[DFT-r2SCAN] C17H17N3O3 (P-1, triclinic): bandgap (r2SCAN, SOC not included) = 3.04 eV
[DFT-r2SCAN] RbBa2(N3)5 (P2/c, monoclinic): bandgap (r2SCAN, SOC not included) = 4.27 eV
[DFT-r2SCAN] Fr3PaF8 (I4/mmm, tetragonal): bandgap (r2SCAN, SOC not included) = 5.06 eV
[DFT-r2SCAN] C18H17N3O (P21, monoclinic): bandgap (r2SCAN, SOC not included) = 2.91 eV
[DFT-r2SCAN] KTl (Cmce): bandgap (r2SCAN, SOC not included) = 0.33 eV
[DFT-r2SCAN] CsTlCdCl6 (P312, trigonal): bandgap (r2SCAN, SOC not included) = 2.93 eV
[DFT-r2SCAN] SrCuSbTe3 (P21/m, monoclinic): bandgap (r2SCAN, SOC not included) = 0.61 eV
[DFT-r2SCAN] Ba4Ta2WO12 (R3m, rhombohedral): bandgap (r2SCAN, SOC not included) = 3.37 eV
[DFT-r2SCAN] RbC3O3 (C2/m): bandgap (r2SCAN, SOC not included) = 1.15 eV
[DFT-r2SCAN] Th2N2Te (I4/mmm, tetragonal): bandgap (r2SCAN, SOC not included) = 2.04 eV
[DFT-r2SCAN] LiTlCdO3 (P21/m, monoclinic): bandgap (r2SCAN, SOC not included) = 0.67 eV
[DFT-r2SCAN] tetragonal magnesium difluoride: bandgap (r2SCAN, SOC not included) = 8.07 eV; vs expt.: band gap = 12.4 eV (reflectance)